DFT results

When CGeZr2 MAX phase (+0.75% (0001) biaxial strain) is calculated with r²SCAN, the out-of-plane strain normal to (0001) is -0.545 %. We ran HSE06 on CoIn2 in Fm-3m and found that its Poisson's ratio (Voigt–Reuss–Hill average) is 0.296, its longitudinal sound speed in the polycrystalline material is 4.334 km/s, its transverse elastic wave velocity in the polycrystal is 2.335 km/s and its Debye temperature from elastic constants is 289.6 K. We ran HSE12 on As4CaLaNi4 in P4/mmm and found that its calculated band gap Eg is 0.00 eV. We ran PBEsol on Cr2GaNaO8 in C2/m (+3.6% (100) biaxial strain) and found that its atomic volume is 14.0 Å3/atom. We ran r²SCAN on Fe2Ni2Pt3 in Cm and found that its ΔHf is -0.16 eV per atom. We ran PBEsol on Ag5Au2 in C2/m and found that its atomic volume is 16.7 Å3/atom. Measurements on unstrained YN (Fm-3m) find a volume of 14.65 Å³/atom (diffraction). We ran WC on B1 yttrium nitride (-0.5% (111) biaxial strain) and found that its atomic volume is 14.2 Å3/atom. When FeNi5 in Cmmm is calculated with r²SCAN, the near-Fermi-level density of states (DOS, window half-width ≈ 0.2 eV) is 0.700 states/eV per atom, the electron spin polarization in an energy window around EF is -58.20 % and the maximum local spin moment is 3.090 μ_B. We ran PET-MAD-S 1.6+D3(BJ) (machine-learned potential) on SnHg2ZnTe4 in P-4m2 (remark: without LO-TO splitting) and found that its highest optical phonon frequency at Γ is 174 cm⁻¹. When Se7TeTi2Zr2 in Pm is calculated with r²SCAN+D3(BJ), the near-Fermi-level density of states (DOS, window half-width ≈ 0.4 eV) is 0.236 states/eV per atom. When Ta2CrGe3C6 in P3m1 is calculated with MGGAC, the near-Fermi-level density of states (DOS, window half-width ≈ 0.4 eV) is 0.252 states/eV per atom, the electron spin polarization in an energy window around EF is -2.11 % and the maximum local spin moment is 2.480 μ_B. We ran r²SCAN+D3(BJ) on C6H4Br2O2Se in Pc (at a pressure of 2 GPa) (remark: doubtful: two programs disagree under rVV10) and found that its directionally averaged hole effective mass (harmonic mean) is 3.746 mₑ.